r²SCAN predicts that Mo8FeW [P-1] (remark: not the ground state; without LO-TO splitting) has a highest optical phonon frequency at Γ of 265 cm-1.

mTASK predicts that Cu2ZnHfS4 [I-42m] (+0.8% biaxial strain in the (001) plane) has a calculated lowest direct bandgap of 1.856 eV.

LDA gives CdGa2SiAs4 [I-42m] (remark: without LO-TO splitting) a highest optical phonon frequency at Γ of 391 cm-1.

OFR2 predicts that cubic InBa2PO6 [Fm-3m] has a formation energy per atom of -2.32 eV/atom.

PBEsol predicts that rhombohedral Sn6AuNi5 [R-3] (-2.25% biaxial strain in the (0001) plane, other dimensions held) has a lowest q = 0 optical phonon frequency ν_opt (minus sign if imaginary) of 67.62 cm-1.

PBEsol gives Ag2CdSnS4 [I-42m] (remark: without LO-TO splitting) a highest optical phonon frequency at Γ of 329 cm-1.

PBEsol predicts that monoclinic TiSrO3 [P21/m] (remark: without LO-TO splitting) has a highest optical phonon frequency at Γ of 833 cm-1. In experiments on TiSrO3 (cubic perovskite, Pm-3m), the highest zone-centre phonon is 546.1 cm⁻¹ (single crystal, 300 K, FTIR reflectivity).

SevenNet-l3i5 (machine-learned potential) predicts that Ca2IrZn6 [P-3m1] has a formation energy per atom of -0.32 eV/atom.